Computed values

Formula  Symmetry  System  Functional  Volume per atom [Å³/atom]  experimental value
fcc tungsten  -  -  DFT (r2SCAN)  16.3  W (Im-3m): volume = 15.85 Å³/atom (298 K, diffraction)
WMo3N4  P-6m2  +1% uniaxial strain along [1-100]  DFT (LDA)  9.8  -
Ge5Si3  R3m  -1.5% biaxial strain in the (0001) plane  DFT (LDA)  20.7  -
LaCuOS  P4/nmm  -3% uniaxial strain along [110]  DFT-PBEsol  16.1  unstrained LaCuOS (P4/nmm): volume = 17.00 Å³/atom (diffraction)